Simulation summary

ScAgSnS4 [Imma]; PBEsol; incompressibility: 74 GPa
PdAuBi$_4$(001) [P2$_1$/c], 10.2 Å thick layer; r2SCAN; work function φ: 4.01 eV
ZrSnSSe$_3$ [Pm], free-standing 2D crystal, thickness 1 layer; r2SCAN+D3(BJ); electron effective mass: 0.64 mₑ
BSeS [P$\bar{1}$], neutral Li interstitial (Li$_\text{i}$), 36-atom simulation cell; r2SCAN+D3(BJ)-ATM; net magnetic moment of the simulation cell (spin only): 1 μ_B; maximum atom-resolved spin moment: 0.206 μ_B
Sc$_5$Ir$_4$Ga(110) [P4/mmm], 4.5 Å thick layer; PBEsol; work function φ: 3.77 eV
Pd$_3$Au$_4$Cu(010) [C2/m], 4.0 Å thick layer; EAM (force field); surface energy: 1.35 J m-2
Cs$_2$KI$_3$ [P$\bar{3}$m1]; HSE06; calculated minimum direct band gap: 4.808 eV
In$_7$NP$_3$As$_3$ [Imm2], neutral As on the P site (As$_\text{P}$) (site 1 of 3), 28-atom supercell, referenced to the pure elements; PBEsol; formation enthalpy: 0.07 eV
Hf$_2$NbMn$_8$Al [P3m1]; r2SCAN; spin polarisation in the vicinity of the Fermi level: 16.10 %; maximum atom-resolved spin moment: 2.456 μ_B
Ba$_2$Cu$_3$O$_5$ [Cmmm]; r2SCAN; density of states within about 0.4 eV of the Fermi energy: 0.265 states/eV per atom
Nb$_2$CoPt [P4/mmm], neutral vacancy on the Co sublattice (V$_\text{Co}$), 32-atom supercell, referenced to the pure elements; PBEsol; formation enthalpy: 2.40 eV
YPdNiIn, film, in (110) orientation,, thickness ≈ 9 Å; TASK; density of states within about 0.2 eV of the Fermi energy: 0.513 states/eV per atom
RbKS [Pnma]; N12-SX; calculated minimum direct band gap: 3.265 eV
MnFe$_3$PtPd(110) [Pmm2], 8.5 Å thick layer; r2SCAN+rVV10; work function φ: 4.84 eV
In3TeSeS2 [P-1, triclinic]; PBEsol; enthalpy of formation: -0.45 eV per atom
MgRu2Al3, (110) film, about 9 Å thick (on the ordered crystal's own axes), with Ga for the outermost Al; PBEsol; mean distance to the closest neighbouring atom: 2.577 Å; thickness between the outermost atoms: 7.175 Å; distance from a substituted site to the nearest host atom in the film: 2.532 Å
BaSnZnSb$_2$ [Cmc2$_1$]; PBEsol; enthalpy of formation: -0.46 eV per atom
L1₂-ordered Pt$_3$Ag; r2SCAN+SOC; mean atomic volume: 15.6 Å³/atom [measured: volume 14.83 Å³/atom (diffraction)]
NbRh$_2$Al$_3$ [P4/mmm]; MS-PBEl; density of states within about 0.2 eV of the Fermi energy: 0.360 states/eV per atom
CoCu2 [I4/mmm], Fe substituting for Cu, 5.56% Fe; PBEsol; a-axis length: 2.466 Å; unit-cell edge length c: 10.88 Å; mean dopant–neighbour distance over the 12 closest atoms: 2.498 Å; ΔV$_{atom}$/V$_{atom}$: -0.054 %
ordered GaP$_{0.5}$Sb$_{0.5}$(110) [I$\bar{4}$2d], 12.3 Å thick layer; HSE06; ionization energy: 5.29 eV
In$_3$AlP$_3$Sb [Cm]; HSE06; calculated largest gap near E$_F$: 1.062 eV; calculated HOMO-LUMO energy gap ΔE$_{HL}$: 1.062 eV
HfMoSb$_4$ [Cm], As-on-Sb substitution (As$_\text{Sb}$) (next to 3 Hf and 2 Mo), 1-in-32 replacement; r2SCAN+SOC (remark: doubtful: it includes the strain energy of another functional's geometry); substitution energy E$_{sub}$: -0.26 eV
Co$_2$Ge (dicobalt germanide), film, in (100) orientation,, ≈7 Å thick, Co → Ni substitution at the outermost Co sites; PBEsol; work function φ: 4.72 eV